First-principles data

* Zn10Au4RhIr (Cmmm): GGA-PBEsol density 12.51 g/cm³, mean distance to the nearest neighbour 2.648 Å, lattice constant a 5.630 Å, lattice constant b 14.57 Å, lattice constant c 5.621 Å, mean distance from Ir to its 12 nearest neighbours 2.694 Å
* V6Ti2C4As3P (Cm): r²SCAN density 6.136 g/cm³, mean distance to the nearest neighbour 2.183 Å, lattice constant a 23.23 Å, lattice constant b 3.123 Å, lattice constant c 5.410 Å, β of the conventional cell 103.5 °
* ordered Hf2In0.5Ga0.5C (C2/m): r²SCAN density 11.35 g/cm³, mean distance to the nearest neighbour 2.450 Å, lattice constant a 29.36 Å, lattice constant b 3.294 Å, lattice constant c 5.693 Å, β of the conventional cell 101.2 °
* Ni2VNb5 (P-4m2): r²SCAN density 8.376 g/cm³, mean distance to the nearest neighbour 2.558 Å, lattice constant a 5.026 Å, lattice constant c 4.967 Å, mean distance from V to its 14 nearest neighbours 2.903 Å, mean distance from Nb to its 14 nearest neighbours 2.910 Å
* Y2LaCaC8 (Imma): r²SCAN density 4.136 g/cm³, mean distance to the nearest neighbour 1.691 Å, lattice constant a 5.356 Å, lattice constant b 5.359 Å, lattice constant c 25.34 Å, mean distance from La to its 10 nearest neighbours 2.732 Å
* Ge6TeSe3S2 (P1): GGA-PBEsol density 5.467 g/cm³, mean distance to the nearest neighbour 2.573 Å, lattice constant a 6.777 Å, lattice constant b 6.805 Å, lattice constant c 6.838 Å, mean distance from Se to its 6 nearest neighbours 2.808 Å
* ordered CdTe0.25Se0.5S0.25 (Cm): HSE density 5.379 g/cm³, mean distance to the nearest neighbour 2.631 Å, lattice constant a 14.29 Å, lattice constant b 8.750 Å, lattice constant c 10.42 Å, β of the conventional cell 133.3 °
* ZnNiLa (P-62m): r²SCAN density 7.390 g/cm³, mean distance to the nearest neighbour 2.743 Å, lattice constant a 7.240 Å, lattice constant c 3.906 Å, mean distance from Ni to its 6 nearest neighbours 2.783 Å; vs measured: a = 7.285, c = 3.938 Å (single crystal, single-crystal diffraction)
* BiPt4Sb3Se4 (Cm): r²SCAN density 10.09 g/cm³, mean distance to the nearest neighbour 2.623 Å, lattice constant a 10.52 Å, lattice constant b 8.170 Å, lattice constant c 8.213 Å, β of the conventional cell 128.8 °
* Fe3Pt2Si2 (C2/m): r²SCAN density 11.15 g/cm³, mean distance to the nearest neighbour 2.426 Å, lattice constant a 8.082 Å, lattice constant b 3.814 Å, lattice constant c 6.206 Å, β of the conventional cell 107.1 °
* ordered CaY2Al0.5Ga0.5O (I4/mmm): r²SCAN density 4.462 g/cm³, mean distance to the nearest neighbour 2.551 Å, lattice constant a 6.691 Å, lattice constant c 9.383 Å, mean distance from Al to its 12 nearest neighbours 3.336 Å, mean distance from Ga to its 12 nearest neighbours 3.336 Å
* Ti6AsPO (Cm): r²SCAN density 5.325 g/cm³, mean distance to the nearest neighbour 2.292 Å, lattice constant a 9.899 Å, lattice constant b 3.313 Å, lattice constant c 7.781 Å, β of the conventional cell 91.17 °
* Cu4W3NbTi4 (I4mm): r²SCAN density 10.21 g/cm³, mean distance to the nearest neighbour 2.641 Å, lattice constant a 4.477 Å, lattice constant c 17.70 Å, mean distance from W to its 14 nearest neighbours 2.909 Å, mean distance from Nb to its 14 nearest neighbours 2.917 Å
* Cs6Sn2Bi5Sb (P1): r²SCAN density 5.450 g/cm³, mean distance to the nearest neighbour 3.388 Å, lattice constant a 8.948 Å, lattice constant b 8.948 Å, lattice constant c 9.877 Å, mean distance from Sb to its 2 nearest neighbours 2.964 Å
* InCdAg2La (P4/mmm): r²SCAN density 7.856 g/cm³, mean distance to the nearest neighbour 2.905 Å, lattice constant a 4.735 Å, lattice constant c 10.97 Å, mean distance from Cd to its 5 nearest neighbours 2.736 Å
* W3SeS5 (Cm): r²SCAN+D3(BJ) density 7.917 g/cm³, mean distance to the nearest neighbour 2.418 Å, lattice constant a 5.527 Å, lattice constant b 9.573 Å, lattice constant c 6.532 Å, β of the conventional cell 106.3 °
* Co2Si3Ge (Pn-3m): r²SCAN density 5.867 g/cm³, mean distance to the nearest neighbour 2.329 Å, lattice constant a 5.378 Å, mean distance from Si to its 4 nearest neighbours 2.329 Å, mean distance from Ge to its 4 nearest neighbours 2.329 Å
* ordered Ir4CuAl2.5Ga0.5 (Amm2): r²SCAN density 14.58 g/cm³, mean distance to the nearest neighbour 2.565 Å, lattice constant a 5.971 Å, lattice constant b 5.970 Å, lattice constant c 11.95 Å, mean distance from Ga to its 8 nearest neighbours 2.586 Å
* Au2Cu4Co2Ru (Immm): r²SCAN density 12.06 g/cm³, mean distance to the nearest neighbour 2.569 Å, lattice constant a 3.729 Å, lattice constant b 7.884 Å, lattice constant c 8.119 Å, mean distance from Au to its 12 nearest neighbours 2.682 Å
* La3Cs3Te5S (Cm): HSE density 4.907 g/cm³, mean distance to the nearest neighbour 3.260 Å, lattice constant a 8.118 Å, lattice constant b 14.06 Å, lattice constant c 9.223 Å, β of the conventional cell 107.2 °
* Bi2RuMnP2 (Pm): r²SCAN density 8.701 g/cm³, mean distance to the nearest neighbour 2.461 Å, lattice constant a 5.571 Å, lattice constant b 3.365 Å, lattice constant c 6.474 Å, β of the conventional cell 90.01 °
* Cs3RbOBr2 (Immm): HSE density 3.722 g/cm³, mean distance to the nearest neighbour 3.078 Å, lattice constant a 5.583 Å, lattice constant b 5.786 Å, lattice constant c 18.23 Å, mean distance from Rb to its nearest neighbour 2.791 Å
* ordered Cu2Cd0.5Hg0.5SiO4 (Pm): r²SCAN density 6.518 g/cm³, mean distance to the nearest neighbour 1.802 Å, lattice constant a 5.232 Å, lattice constant b 6.467 Å, lattice constant c 5.658 Å, β of the conventional cell 90.61 °
* ordered Zn0.4Cd0.6Se0.1S0.1Te0.8 (P1): GGA-PBEsol density 5.734 g/cm³, mean distance to the nearest neighbour 2.586 Å, lattice constant a 7.589 Å, lattice constant b 8.783 Å, lattice constant c 9.843 Å, mean distance from Se to its 4 nearest neighbours 2.608 Å